{"compound": "UO2F2", "space_group": "R-3m", "system": "N substituting for O, 1 in 14", "method": "r2SCAN+D3(BJ)", "total spin moment per cell [Bohr magnetons]": 1, "max. atomic spin moment ms [Bohr magnetons]": 0.497}
{"compound": "barium platinate (BaPtO3)", "space_group": "P63mc", "method": "optB88-vdW", "remark": "doubtful: it includes the strain energy of another functional's geometry", "enthalpy of formation [eV atom⁻¹]": -1.8}
{"compound": "Ga5In4Zn", "space_group": "P1", "method": "LDA", "density of states N(E) averaged over approximately EF ± 0.4 eV [states/eV per atom]": 0.394}
{"compound": "GaMgNbOs", "space_group": "F-43m", "system": "neutral Nb on the Mg site (Nb_Mg), periodic cell with 32 atoms", "method": "WC", "remark": "doubtful: the moment doesn't fit the electron count, so bands are partly filled on this k-mesh", "total spin moment per cell [Bohr magnetons]": 0.632, "max. atomic spin moment ms [Bohr magnetons]": 0.185}
{"compound": "TeAsCl", "space_group": "P63mc", "system": "sheet, 3 layers", "method": "LDA", "remark": "doubtful", "workfunction [eV]": 7.2}
{"compound": "AgLa4Zn3", "space_group": "P4/mmm", "system": "substitutional Y on the La site (Y_La) (next to 4 Ag, 6 La and 4 Zn), 1 out of 16", "method": "LDA", "remark": "doubtful: it includes the strain energy of another functional's geometry", "energy of substitution [eV]": -0.2}
{"compound": "Ru2Ir2CuAl3", "space_group": "R-3m", "method": "r2SCAN", "unit-cell parameter a [angstrom]": 4.210, "lattice constant c [angstrom]": 20.59, "mass per unit volume [g cm⁻³]": 11.52, "⟨dNN⟩ [angstrom]": 2.556, "shortest nearest-neighbor distance [angstrom]": 2.538}
{"compound": "Co2PdNi6", "space_group": "C2/m", "method": "PBEsol", "computed energy band gap [eV]": 0.0}
{"compound": "Zr5Sn3S", "space_group": "P63/mcm", "system": "neutral S vacancy, 36-atom cell, from the pure elements", "method": "HSE06", "remark": "doubtful: it includes the strain energy of another functional's geometry", "ΔEf [eV]": 2.9}
{"compound": "Nb2Pd9Sb", "space_group": "P4/mmm", "method": "PBEsol", "density of states N(E) averaged over approximately EF ± 0.4 eV [states/eV per atom]": 0.716}
{"compound": "B2MoNi(010) slab", "space_group": "P21/m", "system": "12.1 Å thick", "method": "r2SCAN", "workfunction [eV]": 4.9}
{"compound": "Sc2Co2Zn", "space_group": "Immm", "system": "(100) surface, 11.8 Å film", "method": "r2SCAN+rVV10", "surface energy [J/m^2]": 2.0}
{"compound": "CdHg2S3", "space_group": "Cc", "method": "r2SCAN", "enthalpy of formation [eV atom⁻¹]": -0.4}
{"compound": "rock-salt tantalum(IV) carbide", "system": "substitutional Y on the Ta site (Y_Ta), 1 out of 16", "method": "r2SCAN", "remark": "doubtful", "energy of substitution [eV]": 0.7}
{"compound": "Ge4La2Ni3Pt", "space_group": "C222", "system": "substitutional Al on the Ge site (Al_Ge) (site 1 of 3), 1 out of 12", "method": "PBEsol", "density of states N(E) averaged over approximately EF ± 0.4 eV [states/eV per atom]": 0.615}
{"compound": "MgPb2S3", "space_group": "Immm", "system": "neutral S on the Pb site (S_Pb), 30-atom supercell, referenced to the pure elements", "method": "r2SCAN+rVV10", "ΔEf [eV]": 3.5}
{"compound": "Cr4Ni(010) slab", "space_group": "Fmmm", "system": "7.7 Å thick", "method": "r2SCAN", "workfunction [eV]": 4.9}
{"compound": "BiCa", "space_group": "P63/mmc", "method": "r2SCAN+SOC", "density of states N(E) averaged over approximately EF ± 0.2 eV [states/eV per atom]": 0.311, "average vF [10⁵ m/s]": 7.687}
{"compound": "NbRh", "space_group": "P21/m", "method": "MACE-MPA-0 (machine-learned potential)", "mean atomic volume [Å3/atom]": 16, "measured": "NbRh (P4/mmm): volume = 15.38 Å³/atom (diffraction)"}
{"compound": "La2Pt3AgSi4", "space_group": "P-4m2", "system": "neutral Si vacancy (site 1 of 3), 40-atom cell, from the pure elements", "method": "r2SCAN", "ΔEf [eV]": 1.8}
{"compound": "Br3KSr(100) slab", "space_group": "Cmcm", "system": "8.8 Å thick", "method": "HISS+SOC", "remark": "doubtful: it includes the strain energy of another functional's geometry", "surface energy [J/m^2]": 0.3}
{"compound": "Zr3AlN", "space_group": "Cmcm", "system": "(110) surface, 9.6 Å film", "method": "r2SCAN+SOC", "workfunction [eV]": 3.3}
{"compound": "CuIr3Zn4(100) slab", "space_group": "I4/mmm", "system": "4.2 Å thick", "method": "SG4", "remark": "doubtful: it includes the strain energy of another functional's geometry", "surface energy [J/m^2]": 1.9}
{"compound": "Fe3Co2Pt4", "space_group": "C2/m", "method": "PBEsol", "magnetic moment [Bohr magnetons per atom]": 1.5}